First-principles data

Cd₄S₂SeTe (space group #121) was studied in PBEsol (remark: without LO-TO splitting), where its highest optical phonon frequency at Γ equals 266 cm-1.

Within rVV10, Sn₂ZrF₈ (space group #12) (remark: without LO-TO splitting) is found to have a highest optical phonon frequency at Γ of 566 cm-1.

Within r2SCAN, chalcopyrite zinc germanium arsenide (-1% uniaxial strain parallel to [100]) (remark: without LO-TO splitting) is found to have a highest optical phonon frequency at Γ of 273 cm-1. As measured, unstrained ZnGeAs2 (I-42d) has a highest zone-centre phonon of 276 cm⁻¹ (room-temperature micro-Raman).

Within MACE-MPA-0 (machine-learned potential), Ti₂Si₃C₅ (space group #156) (remark: without LO-TO splitting) is found to have a highest optical phonon frequency at Γ of 719 cm-1.

Within HSE06, MgHfPd₂ (space group #225) (+1% biaxial strain parallel to (111)) (remark: without LO-TO splitting) is found to have a highest optical phonon frequency at Γ of 266 cm-1.

Within PET-OMat-S (machine-learned potential), CoAgSn4 (space group P4/mmm) (remark: without LO-TO splitting) is found to have a highest optical phonon frequency at Γ of 156 cm-1.

Within r2SCAN, Hg₂Mg₄SeTe₅ (space group #156) (remark: without LO-TO splitting) is found to have a highest optical phonon frequency at Γ of 300 cm-1.

MgPd₂Zn₃ (space group #191) was studied in HSE06 (remark: without LO-TO splitting), where its highest optical phonon frequency at Γ equals 278 cm-1.